Calculated properties

Task: estimate the r²SCAN result for the (100) surface of SrSnP (space group P4/nmm, no. 129) (10.8 Å film).
Answer: electron work function 3.6 eV

Q: What does r2SCAN+D3(BJ) give for ZrSn2S6 (space group C2/m, no. 12)?
A: The average interlayer spacing is 5.934 angstrom.

Q: What does PBE give for the (100) surface of In3P2Sb (space group I-4m2) (8.8 Å film)?
A: The mean nearest-neighbour distance is 2.613 angstrom, the height difference between the highest and lowest nuclei in the film is 7.263 angstrom and the shortest nearest-neighbor distance is 2.542 angstrom.

Task: estimate the optB88-vdW result for ordered Hf0.5Zr0.5O2 (space group I-4m2, no. 119).
Answer: theoretical largest gap near EF 4.119 eV and theoretical energy separation between the highest filled and lowest empty states 4.119 eV

When BAs (F-43m) is measured, the smallest direct gap is 4.12 eV (zinc blende, 300 K, spectroscopic ellipsometry).
Q: What does HSE06 give for zincblende BAs?
A: The theoretical lowest direct bandgap is 4.106 eV.

Task: estimate the MACE-MPA-0 (machine-learned potential) result for K2Pd3Te4 (space group Fddd).
Answer: Debye temperature (elastic) 95.71 K

Task: estimate the WC result for the (11-20) surface of NiTeSe (space group P3m1, no. 156) (9.3 Å film).
Answer: electronic density of states near the Fermi level (within about 0.2 eV) 0.543 states/eV per atom

Task: estimate the LDA result for a thin (001)-oriented layer of RuCoSi2 (about 9 Å thick, with Pd for the outermost Ru).
Answer: electron work function 4.8 eV

Task: estimate the PBE+D3(BJ) result for a zinc-for-gallium substitution (Zn_Ga) in ordered In0.5Ga0.5Se (space group R3m, no. 160) (1 in 7).
Answer: energy of substitution 0.6 eV

Task: estimate the PBEsol result for a neutral tungsten antisite on the silicon site (W_Si) (3-fold site) in WRuSi (space group P31m, no. 157) (27-atom cell) (remark: doubtful: the average over energy may be far from the value at the Fermi level itself, and can even change the other way).
Answer: electronic density of states near the Fermi level (within about 0.4 eV) 0.785 states/eV per atom

Task: estimate the GFN1-xTB (tight binding) result for a neutral silicon vacancy (V_Si) (site 7 of 7) in ordered Sn0.125Si0.875 (space group P3m1, no. 156) (32-atom cell).
Answer: electronic density of states near the Fermi level (within about 0.4 eV) 0.235 states/eV per atom

Task: estimate the PBE result for the (11-20) surface of TaInSe2 (space group P-6m2, no. 187) (10.2 Å film).
Answer: electronic density of states near the Fermi level (within about 0.2 eV) 0.360 states/eV per atom

Q: What does PBEsol give for the (100) surface of orthorhombic LaScO3 (11.5 Å film)?
A: The electron affinity (EA) is 2.0 eV.

Task: estimate the PET-OMAD-S (machine-learned potential) result for WCTe (space group Cmc21) (remark: doubtful: it includes the strain energy of another functional's geometry).
Answer: E_f 0.5 eV/atom

Task: estimate the SCAN result for an isolated sheet of Sn2SeSO8 (remark: doubtful).
Answer: electron affinity (EA) 4.1 eV

Q: What does PBE give for a neutral silicon vacancy (V_Si) (next to 4 Mo, 5 Si and 1 W) in NbWMoSi6 (space group I4mm, no. 107) (36-atom cell, from the pure elements)?
A: The E_form is 3.0 eV.